{"formula": "AlCuAgPt", "sg": "#47", "case": "under 9 GPa", "xc": "LDA", "electronic DOS in a window of about ±0.2 eV centered on the Fermi energy [states/eV per atom]": 0.366}
{"formula": "NiTi3Si4", "sg": "#6", "case": "ε_[001] = -0.75%, uniaxial", "xc": "LDA", "electronic DOS in a window of about ±0.2 eV centered on the Fermi energy [states/eV per atom]": 0.477, "strain energy Es [meV per atom]": 0.060, "σ_uniaxial (tensile > 0) [GPa]": -0.360}
{"formula": "MoZrS4", "sg": "#187", "xc": "AM05", "remark": "doubtful", "electronic DOS in a window of about ±0.2 eV centered on the Fermi energy [states/eV per atom]": 0.167}
{"formula": "Cr2SbTe", "sg": "#187", "case": "biaxial ε∥ = -2.4%, (0001) plane", "xc": "AM05", "electronic DOS in a window of about ±0.2 eV centered on the Fermi energy [states/eV per atom]": 0.655, "Fermi velocity averaged over the Fermi surface [10⁵ m/s]": 3.799, "spin polarization P close to the Fermi level [%]": 23.00, "maximum spin magnetic moment on a single atom [Bohr magnetons]": 2.812, "strain energy Es [meV per atom]": 11.50, "mean in-plane stress (negative in compression) [GPa]": -3.880}
{"formula": "Au3Ge", "sg": "#225", "case": "under 15 GPa", "xc": "SCAN", "electronic DOS in a window of about ±0.2 eV centered on the Fermi energy [states/eV per atom]": 0.154, "Fermi velocity averaged over the Fermi surface [10⁵ m/s]": 13.63}
{"formula": "Pd", "sg": "#139", "xc": "r2SCAN", "electronic DOS in a window of about ±0.2 eV centered on the Fermi energy [states/eV per atom]": 1.354, "Fermi velocity averaged over the Fermi surface [10⁵ m/s]": 4.487}
{"formula": "Bi2AlTl", "sg": "#123", "xc": "PBEsol", "electronic DOS in a window of about ±0.2 eV centered on the Fermi energy [states/eV per atom]": 0.481}
{"formula": "BiSe3", "sg": "#123", "xc": "PBE", "remark": "doubtful", "electronic DOS in a window of about ±0.2 eV centered on the Fermi energy [states/eV per atom]": 0.632, "Fermi velocity averaged over the Fermi surface [10⁵ m/s]": 8.975}
{"formula": "Bi2Mg2Eu", "sg": "#164", "case": "biaxial ε∥ = +0.8%, (0001) plane", "xc": "LDA", "electronic DOS in a window of about ±0.2 eV centered on the Fermi energy [states/eV per atom]": 0.722, "spin polarization P close to the Fermi level [%]": 96.91, "maximum spin magnetic moment on a single atom [Bohr magnetons]": 6.823}
{"formula": "PbGeSi6", "sg": "#156", "xc": "LDA", "electronic DOS in a window of about ±0.2 eV centered on the Fermi energy [states/eV per atom]": 0.162}
{"formula": "Ag2NiSn", "sg": "Pm", "case": "+2.25% biaxial strain in the (001) plane", "xc": "PBE", "electronic DOS in a window of about ±0.2 eV centered on the Fermi energy [states/eV per atom]": 0.414}
{"formula": "Hg", "sg": "P6/mmm", "case": "-1.6% uniaxial strain along [0001]", "xc": "r2SCAN", "remark": "doubtful", "electronic DOS in a window of about ±0.2 eV centered on the Fermi energy [states/eV per atom]": 0.147}
{"formula": "HfTi3CN3", "sg": "#38", "xc": "LDA", "electronic DOS in a window of about ±0.2 eV centered on the Fermi energy [states/eV per atom]": 0.376}
{"formula": "Al", "case": "under 8 GPa", "xc": "LDA", "electronic DOS in a window of about ±0.2 eV centered on the Fermi energy [states/eV per atom]": 0.369, "Fermi velocity averaged over the Fermi surface [10⁵ m/s]": 14.75, "orientationally averaged unscreened plasma frequency [eV]": 12.49, "bulk resistivity × MFP, directional mean [10⁻¹⁶ Ω m²]": 4.971, "lab value": "Al (Fm-3m) at ambient pressure: plasma energy 14.8 eV, product of resistivity and mean free path 7.6 10⁻¹⁶ Ω m² (single crystal, by Fuchs' model, residual resistivity against thickness)"}
{"formula": "In2NP", "sg": "#164", "xc": "LDA", "electronic DOS in a window of about ±0.2 eV centered on the Fermi energy [states/eV per atom]": 0.418}
{"formula": "Ag2PbGeS4", "sg": "C2/m", "case": "on the lattice of Na2PbGeS4", "xc": "PBE", "electronic DOS in a window of about ±0.2 eV centered on the Fermi energy [states/eV per atom]": 0.382}
{"formula": "Ga2CaC2", "sg": "#10", "xc": "PBE", "electronic DOS in a window of about ±0.2 eV centered on the Fermi energy [states/eV per atom]": 0.325}
{"formula": "Si2CGe", "sg": "P3m1", "case": "+2% biaxial strain in the (0001) plane", "xc": "GFN1-xTB (tight binding)", "electronic DOS in a window of about ±0.2 eV centered on the Fermi energy [states/eV per atom]": 0.162, "Fermi velocity averaged over the Fermi surface [10⁵ m/s]": 2.683, "strain energy Es [meV per atom]": 7.918, "mean in-plane stress (negative in compression) [GPa]": 3.506}
{"formula": "Ti2CuAl", "sg": "Cmmm", "xc": "revTPSS", "electronic DOS in a window of about ±0.2 eV centered on the Fermi energy [states/eV per atom]": 1.029, "Fermi velocity averaged over the Fermi surface [10⁵ m/s]": 3.027}
{"formula": "Ti3HfSi4", "sg": "#6", "case": "biaxial ε∥ = -3%, (001) plane", "xc": "PBE", "electronic DOS in a window of about ±0.2 eV centered on the Fermi energy [states/eV per atom]": 0.316, "strain energy Es [meV per atom]": 25.17, "mean in-plane stress (negative in compression) [GPa]": -8.807}
{"formula": "Ni3PtGeSi3", "sg": "#6", "case": "biaxial ε∥ = +4.5%, (010) plane", "xc": "WC", "electronic DOS in a window of about ±0.2 eV centered on the Fermi energy [states/eV per atom]": 0.351}
{"formula": "MoTiCSi", "sg": "#160", "case": "shear strain of +3.6% between the [11-20] and [1-100] directions", "xc": "TPSS", "electronic DOS in a window of about ±0.2 eV centered on the Fermi energy [states/eV per atom]": 0.756, "Fermi velocity averaged over the Fermi surface [10⁵ m/s]": 3.391}
{"formula": "Cd2CaBaO4", "sg": "#123", "xc": "PBEsol", "electronic DOS in a window of about ±0.2 eV centered on the Fermi energy [states/eV per atom]": 0.097}
{"formula": "L21 SnRh2Mn", "xc": "PBE", "electronic DOS in a window of about ±0.2 eV centered on the Fermi energy [states/eV per atom]": 0.478, "Fermi velocity averaged over the Fermi surface [10⁵ m/s]": 4.266, "spin polarization P close to the Fermi level [%]": 14.03, "maximum spin magnetic moment on a single atom [Bohr magnetons]": 3.804}